compound & space group & system & method & result & measured \\
\hline
Cu2O(SO4) & C2/m & - & DFT-r2SCAN & magnetic moment per atom 0.00 μB/atom & CuS0.5O2.5 (alloy, C2/m): saturation moment per atom 0.0575 μB (along b, 1.5 K, neutron diffraction) \\
Pd$_3$As & I$\bar{4}$, tetragonal & - & DFT-r2SCAN & atomic volume 15.3 Å³/atom & - \\
ordered NiGe$_{0.5}$Si$_{0.5}$ & P2$_1$/m, monoclinic & - & DFT-r2SCAN & imaginary part of the interband dielectric function averaged over 800–2500 nm 18.1; mean absorption cross section per unit volume of a small sphere in water at wavelengths from 700 to 1350 nm 6.4 μm² per μm³; mean absorption cross section per unit volume of a small sphere in water at wavelengths from 400 to 700 nm 13.8 μm² per μm³ & - \\
PbBe$_2$SiP$_4$ & I$\bar{4}$, tetragonal & (001)-oriented surface & DFT-r2SCAN & E$_{surf}$ 0.84 J m⁻² & - \\
GaCo$_4$Ti$_3$ & R$\bar{3}$m, rhombohedral & - & DFT-r2SCAN & atomic volume 12.8 Å³/atom & - \\
Al$_2$MgCa$_4$Si$_3$O$_{14}$ & P1, triclinic & - & DFT-r2SCAN & volumetric mass density 3.00 g/cm^3; E$_{compound}$ − E$_{competing}$ phases 35 meV/atom; cohesive energy E$_c$ 6.22 eV per atom & Al2MgCa4Si3O14 (melilite, P-421m): density 2.95 g/cm³ \\
GeMoO$_4$ & C2/m, monoclinic & (20$\bar{1}$)-oriented surface & DFT-r2SCAN & E$_{surf}$ 1.17 J m⁻² & - \\
Ni$_7$CaO$_{12}$ & Im$\bar{3}$, cubic & - & r2SCAN, with independent particles & extinction coefficient κ of the film at a wavelength of 193 nm 1.13; n$_{film}$(193 nm) 1.11; thickness giving an optical density (OD) of 3 at a wavelength of 193 nm 98 nm & - \\